When CsFeP2O7 [P2_1/c] is calculated with r²SCAN+U, the formation energy is -2.40 eV per atom.
We ran r2SCAN meta-GGA on Sc2Hf2Zr [R-3m] and found that its formation energy is 0.09 eV per atom.
We ran r2SCAN meta-GGA on Ag5In2Sn2 [P-1] and found that its formation energy is 0.06 eV per atom.
When LaPt2P2 [P4/nmm] is calculated with r2SCAN meta-GGA, the formation energy is -1.14 eV per atom.
We ran r2SCAN meta-GGA on RbEuZrF7 [Cmcm] and found that its formation energy is -3.90 eV per atom.
Measurements on UO2(O2)·4H2O (C2/c) find a formation enthalpy of -2344 kJ/mol for UH8O8, or -1.429 eV per atom (at 25 °C, by oxide melt solution calorimetry). When UO2(O2)·4H2O [C2/c] is calculated with r²SCAN+rVV10, the formation energy is -1.50 eV per atom.
When K2Pr2IrO7 [R-3c] is calculated with r2SCAN meta-GGA, the formation energy is -2.27 eV per atom.
When C6H10CuLi2O11 [P-1] is calculated with r²SCAN+rVV10, the formation energy is -1.08 eV per atom.
We ran r2SCAN meta-GGA on Ti2NbCu [P4/mmm] and found that its formation energy is -0.01 eV per atom.
When CaFeB14 [Imma] is calculated with r2SCAN meta-GGA, the formation energy is -0.19 eV per atom.
When Ca2Cu3ZnP4 [P-4m2] is calculated with r2SCAN meta-GGA, the formation energy is -0.63 eV per atom.
We ran r2SCAN meta-GGA on Mn3NiRh12 [P4/mmm] and found that its formation energy is -0.15 eV per atom.
When Mn4RhPd3 [Pmmm] is calculated with r2SCAN meta-GGA, the formation energy is -0.52 eV per atom.
When Y3RhAg2 [P-3m1] is calculated with r2SCAN meta-GGA, the formation energy is -0.50 eV per atom.
When SrGeO3 [R-3] is calculated with r2SCAN meta-GGA, the formation energy is -2.35 eV per atom.
We ran r2SCAN meta-GGA on SrYPd10 [Pmmm] and found that its formation energy is -0.45 eV per atom.
We ran r2SCAN meta-GGA on UNpMnFe [F-43m] and found that its formation energy is -0.06 eV per atom.
When BaPuO2 [R-3m] is calculated with r²SCAN+U, the formation energy is -2.86 eV per atom.
We ran r2SCAN meta-GGA on RhPd12Cu3 [P4/mmm] and found that its formation energy is -0.03 eV per atom.
In the lab, K2O3 (phase not stated) shows a formation enthalpy of -523 kJ/mol, or -1.0841 eV/atom (single crystal, 298 K). When K4(O2)3 [Cc] is calculated with r2SCAN meta-GGA, the formation energy is -1.04 eV per atom.
We ran r²SCAN+rVV10 on La6NiAs2 [P-62m] and found that its formation energy is -0.83 eV per atom.
When Ba4FeOs2O12 [R-3m] is calculated with r2SCAN meta-GGA, the formation energy is -2.18 eV per atom.
We ran r²SCAN+rVV10 on Ba2AuZn [R3m] and found that its formation energy is -0.46 eV per atom.
When YRh4P2 [P4_2/mnm] is calculated with r2SCAN meta-GGA, the formation energy is -0.99 eV per atom.